Calculated properties

Calculations on NaHg [Cmcm] with DFT-r2SCAN yield an atomic volume of 25 A^3/atom. When NaHg (Cmcm) is measured, the volume is 25.26 Å³/atom (diffraction).
With DFT-r2SCAN, we obtain for Ba2IrO6 [Fm-3m] (+3% biaxial strain in the (110) plane) a DOS near E_F (about ±0.2 eV) of 0.666 states/eV per atom, a strain energy per atom of 8.182 meV per atom and a direction-averaged in-plane stress σ_ip (positive for tension) of 2.789 GPa.
Calculations on TiNb₅NiPt [Pmm2] with BEEF-vdW yield a DOS near E_F (about ±0.2 eV) of 0.836 states/eV per atom.
Calculations on Th3P4-type U₃Sb₄ (+2.4% equibiaxial strain in (111), other strain components zero) with DFT-PBEsol yield an average nearest-neighbor distance ⟨d_NN⟩ of 3.096 Å, a shortest U–neighbor distance in the first coordination shell of 3.094 Å and a distance from uranium to the furthest atom in its first coordination sphere of 3.216 Å.
With DFT-HSE06, we obtain for Si (elemental silicon) [R-3m] (remark: doubtful: it relaxed to a cell whose proportions differ from the given one's by over 8%) a calculated bandgap energy of 0.0 eV. When Si (diamond, Fd-3m) is measured, the band gap is 1.12 eV (300 K).
With PET-OMat-S (machine-learned potential), we obtain for Ti₂MnRh₂CoAl₂ [P-4m2] (remark: without LO-TO splitting) a top zone-centre optical mode of 375 cm-1.
With DFT-PBEsol, we obtain for Mg₃ZnSe₂Te₂ [Pmm2] (remark: without LO-TO splitting) a top zone-centre optical mode of 290 cm-1.
With DFT-r2SCAN, we obtain for CoPdSi₂ [P2₁] a DOS near E_F (about ±0.2 eV) of 0.408 states/eV per atom.
With DFT-HSE06, we obtain for Ag₂HfSSe₂ [C2/m] a calculated bandgap energy of 1.6 eV.
With GAM, we obtain for CsRbIrCl₄Br₂ [I-4m2] a spin polarization P close to the Fermi level of -91.37 % and a max. atomic spin moment m_s of 0.606 μ_B.
With vdW-DF-C09, we obtain for cubic perovskite caesium lead chloride (-0.5% (001) biaxial strain) a calculated bandgap energy of 1.8 eV.
Calculations on Ni₃Cu₂Co₂ [C2/m] with DFT-PBEsol yield a crystal density of 9.395 g/cm^3, an average nearest-neighbor distance ⟨d_NN⟩ of 2.437 Å, a unit-cell parameter a of 10.79 Å, a cell length b of 2.455 Å, a lattice constant c of 6.067 Å and a lattice parameter β (conventional cell) of 112.2 degrees.
Calculations on ZrRuSi [Pnma] with SOGGA yield a formation energy of -1.0 eV/atom.
With DFT-HSE06, we obtain for WPt₄Ag₃ [I4/mmm] a DOS near E_F (about ±0.2 eV) of 0.304 states/eV per atom, an isotropic shear modulus μ (Hill approximation) of 69.61 GPa, a Hill-averaged Young's modulus of 184.8 GPa, an elastic constant C11 of 246.4 GPa, an elastic constant C12 of 151.6 GPa and an elastic constant C13 of 145.8 GPa.
Calculations on Be2Mg3Se2Te3 [R3m] (-1% biaxial strain in the (0001) plane) with DFT-HSE06 yield an atomic volume of 26 A^3/atom.
Calculations on Mg3LaZr2 [P4/mmm] with DFT-PBEsol yield an isotropic shear modulus μ (Hill approximation) of 25.89 GPa, a Hill-averaged Young's modulus of 67.17 GPa, an elastic constant C11 of 69.66 GPa, an elastic constant C12 of 47.11 GPa, an elastic constant C13 of 46.50 GPa and an elastic constant C33 of 78.10 GPa.
Calculations on calcium metagermanate wollastonite with TASK yield a calculated bandgap energy of 5.6 eV.
Calculations on Ba₂PtCu [R3m] with DFT-HSE06 yield a calculated bandgap energy of 0.0 eV.
With DFT-r2SCAN, we obtain for rhombohedral divanadium trioxide a formation energy of -2.7 eV/atom. In the lab, it shows a formation enthalpy of -1219 kJ/mol (298 K, Kubaschewski thermochemical tables).
With MACE-MPA-0 (machine-learned potential), we obtain for TaW2C2 [R-3m] a formation energy of -0.3 eV/atom.
Calculations on Mn₃Fe₃Pt₂Ni₂ [P4mm] with DFT-r2SCAN yield a DOS near E_F (about ±0.2 eV) of 0.595 states/eV per atom, a spin polarization P close to the Fermi level of -24.81 % and a max. atomic spin moment m_s of 3.829 μ_B.
With MACE-MPA-0 (machine-learned potential), we obtain for TaPd₆Sb [P4/mmm] an elastic constant C44 of 49.90 GPa, a Poisson's ratio (Voigt–Reuss–Hill average) of 0.346, a longitudinal wave velocity of the polycrystalline aggregate of 4.292 km/s, a polycrystalline transverse sound velocity of 2.081 km/s and a θ_D from the mean sound velocity of 274.9 K.
With DFT-HSE06, we obtain for Au₂GeSe₃ [P31m] a calculated bandgap energy of 0.0 eV.
With DFT-r2SCAN, we obtain for PdNi₂Ge₄ [R-3m] a unit-cell parameter a of 3.808 Å, a lattice constant c of 25.39 Å, a crystal density of 8.038 g/cm^3 and an average nearest-neighbor distance ⟨d_NN⟩ of 2.428 Å.
With DFT-r2SCAN, we obtain for ordered In₀.₆₂₅Ga₀.₃₇₅P [C2/m] an atomic volume of 19 A^3/atom.
Calculations on ordered Ge₀.₁₂₅Si₀.₈₇₅ [R-3m] (+1.6% (0001) biaxial strain) with DFT-PBEsol yield an atomic volume of 22 A^3/atom.
With EAM (force field), we obtain for PtPd₂Ni₆ [C2/m] a frequency of the lowest Γ-point optical mode (negative values denote imaginary frequencies) of 75.53 cm-1.
With GLLB-SC, we obtain for V₂O₅ (divanadium pentoxide) [P-1] (remark: doubtful) an average electron effective mass of 3.04 m_e.
With GAM, we obtain for NiN₄H₆O₄ [C2/m] (under 2 GPa) an optical absorption threshold at 10 per micron of 2.324 eV, a reflectance at 589 nm of 19.47 %, a refractive index at 589 nm of 2.558, an extinction coefficient at 589 nm of 0.216, a refractive index at 193 nm of 1.447 and an extinction coefficient at 193 nm of 0.246.
With vdW-DF3-opt1, we obtain for Zr₂NiSi₃ [P6₃/mmc] an atomic volume of 15 A^3/atom.
Calculations on ordered PbS₀.₂Se₀.₈ [C2/m] with LAK yield a calculated lowest direct band-gap energy E_dir of 1.016 eV.
With DFT-r2SCAN, we obtain for Sr₂MnWO₆ [P2₁/c] (+1.6% (100) biaxial strain) (remark: not the ground state) a max. atomic spin moment m_s of 4.342 μ_B, a strain energy per atom of 4.885 meV per atom and a direction-averaged in-plane stress σ_ip (positive for tension) of 3.764 GPa. Measurements on unstrained Sr2MnWO6 (P21/c) find an ordered moment of 4.54 μB (for Mn, 2.4 K, neutron powder diffraction).